Simulation summary

Task: estimate the r2SCAN+D3(BJ)-ATM result for BaSnP2O8 (C2/m) (+0.8% uniaxial strain along [001]) (remark: doubtful).
Answer: harmonic mean of the directional hole effective masses 2.336 mₑ

Task: estimate the DFT-PBEsol result for O3-NaCrO2 (R-3m) ([1-100] axis strained by -3%, remaining dimensions unchanged) (remark: not the ground state; without LO-TO splitting).
Answer: highest Γ-point phonon frequency 569 cm⁻¹

Task: estimate the DFT-PBEsol result for orthorhombic Pt2Ge (platinum germanide) (Pnma) (lattice parameters set to Ni2Ge values).
Answer: average nearest-neighbor distance 2.344 Å and average Pt-site bond length (13 nearest neighbors) 2.589 Å

Q: What does DFT-PBE give for orthorhombic IrNiSi2 (iridium nickel silicide) (Pmn2_1) (biaxial ε_∥ = -3%, (001) plane)?
A: The mean atomic volume is 13.1 Å³/atom.

Task: estimate the DFT-PBE result for rhombohedral Pb2BiTaO6 (lead bismuth tantalum oxide) (R-3) ([11-20] axis strained by +2%, remaining dimensions unchanged).
Answer: theoretical minimum direct band gap 1.996 eV

Task: estimate the DFT-PBEsol result for tetragonal intermetallic Na4MgAu (I422) (biaxial ε_∥ = -1.5%, (110) plane).
Answer: mean atomic volume 27.0 Å³/atom

Task: estimate the DFT (LDA) result for cubic ScN (scandium nitride) (Fm-3m) (-2% uniaxial deformation along [111]).
Answer: mean atomic volume 10.7 Å³/atom
Experimentally, unstrained ScN (Fm-3m) has a volume of 10.94 Å³/atom (diffraction).

Q: What does DFT-HSE06 give for trigonal NaAsSeTe (P3m1) (lattice parameters set to NaSbSeTe values)?
A: The theoretical electronic band gap is 0.71 eV.

Q: What does MACE-MPA-0 (machine-learned potential) give for Sn2GeS3 (P-3m1)?
A: The C44 is 38.28 GPa, the polycrystalline Poisson's ratio ν (Hill average) is 0.330, the polycrystalline longitudinal sound velocity is 4.439 km/s, the transverse wave speed c_T in a polycrystalline solid is 2.237 km/s and the Debye temperature from elastic constants is 261.1 K.

Task: estimate the DFT-PBEsol result for rhombohedral MgSc2NbO6 (magnesium scandium niobium oxide) (R32).
Answer: theoretical density 4.312 g/cm3, average nearest-neighbor distance 1.941 Å, lattice constant a 5.459 Å, c lattice constant 13.57 Å and average Mg-site bond length (3 nearest neighbors) 1.951 Å

Q: What does MACE-MPA-0 (machine-learned potential) give for cubic Ba4Se3O (Pm-3m)?
A: The mean atomic volume is 34.1 Å³/atom.

Q: What does PET-OMat-S (machine-learned potential) give for trigonal GaAlNAs (P3m1)?
A: The mean atomic volume is 17.1 Å³/atom.

Q: What does DFT-PBEsol give for orthorhombic Pt2GeSi (Pmc2_1) (+2.4% uniaxial deformation along [001])?
A: The mean atomic volume is 15.7 Å³/atom.

Q: What does DFT-PBEsol give for orthorhombic SnGeSi2O8 (Pmmm) (biaxial ε_∥ = +2%, (001) plane)?
A: The lattice constant a is 2.927 Å, the unit-cell edge length b is 6.355 Å, the c lattice constant is 6.263 Å, the theoretical density is 5.352 g/cm3, the average nearest-neighbor distance is 1.858 Å and the minimum first-shell coordination distance d_min of Si is 1.780 Å.

Task: estimate the PET-OMAD-S (machine-learned potential) result for trigonal Ga2CS (P3m1).
Answer: mean atomic volume 15.8 Å³/atom

Q: What does DFT-PBEsol give for MgCdNF (P3m1) (+1.5% biaxial strain in the (0001) plane)?
A: The perpendicular strain ε_⊥ along the (0001) normal is -1.630 %.

Task: estimate the DFT-r2SCAN result for monoclinic TiTaNbN3 (titanium tantalum niobium nitride) (C2).
Answer: mean density of states in a window of roughly ±0.4 eV centred on E_F 0.397 states/eV per atom

Q: What does DFT-PBE give for monoclinic Zr2Nb3C2N3 (Cm) (+1.5% uniaxial deformation along [100])?
A: The theoretical electronic band gap is 0.00 eV.

Task: estimate the DFT (LDA) result for monoclinic Ta2Nb4C3 (tantalum niobium carbide) (C2/m) (C2/m atomic arrangement with 39% mixed pairs).
Answer: mean atomic volume 13.5 Å³/atom

Q: What does MACE-MPA-0 (machine-learned potential) give for MnFe5Ni6 (P4/mmm)?
A: The B_0 is 161 GPa.

Task: estimate the LDA (VWN) result for tetragonal intermetallic Nb2W2Mo (I4/mmm) (biaxial ε_∥ = +1.5%, (001) plane).
Answer: mean density of states in a window of roughly ±0.2 eV centred on E_F 0.548 states/eV per atom

Task: estimate the rigid-ion Morse (force field) result for rhombohedral SnSiO4 (R-3m).
Answer: B_0 92 GPa

Task: estimate the DFT-r2SCAN result for Pd2ScHg (Fm-3m).
Answer: mean density of states in a window of roughly ±0.2 eV centred on E_F 0.562 states/eV per atom

Q: What does MS2 give for rocksalt VN (Fm-3m)?
A: The average electron speed at the Fermi level is 4.335 10⁵ m/s.

Q: What does DFT-PBE give for tetragonal intermetallic CaMnPb2 (I-4m2) (biaxial ε_∥ = +1%, (001) plane)?
A: The mean atomic volume is 27.2 Å³/atom.

Q: What does DFT-r2SCAN give for rhombohedral Mg2Mn9GaO16 (magnesium manganese gallium oxide) (R3m)?
A: The net magnetization is 1.36 μB per atom.

Task: estimate the HSEsol result for rhombohedral CuAlTi2O6 (copper aluminum titanium oxide) (R3) (biaxial ε_∥ = +2.4%, (0001) plane).
Answer: theoretical minimum direct band gap 2.249 eV

Task: estimate the PET-OMat-S (machine-learned potential) result for cubic InWO3 (indium tungsten oxide) (Pm-3m) (-0.75% uniaxial deformation along [001]).
Answer: mean atomic volume 13.4 Å³/atom

Q: What does DFT-PBE give for orthorhombic LaHfNO2 (Pmma)?
A: The theoretical minimum direct band gap is 1.247 eV.
Experimentally, LaHfNO2 (Pnma) has a band gap of 3.35 eV.

Task: estimate the PW91 result for orthorhombic ZrSnSi2O8 (Immm) (-4.5% equibiaxial strain in (001), other strain components zero) (remark: doubtful: it includes the strain energy of another functional's geometry).
Answer: strain energy per atom 141.4 meV atom⁻¹

Task: estimate the DFT-PBE result for tetragonal MgZn5Sb4 (magnesium zinc antimonide) (P-42m).
Answer: lattice constant a 6.367 Å, c lattice constant 6.527 Å, theoretical density 5.261 g/cm3, average nearest-neighbor distance 2.757 Å, minimum first-shell coordination distance d_min of Zn 2.721 Å and distance from zinc to the furthest atom in its first coordination sphere 2.796 Å

Q: What does DFT-PBE give for orthorhombic Nb2AsP (Imm2) ([001] axis strained by +2%, remaining dimensions unchanged)?
A: The mean density of states in a window of roughly ±0.4 eV centred on E_F is 0.307 states/eV per atom, the strain energy per atom is 4.650 meV atom⁻¹ and the σ_uniaxial (tensile > 0) is 4.541 GPa.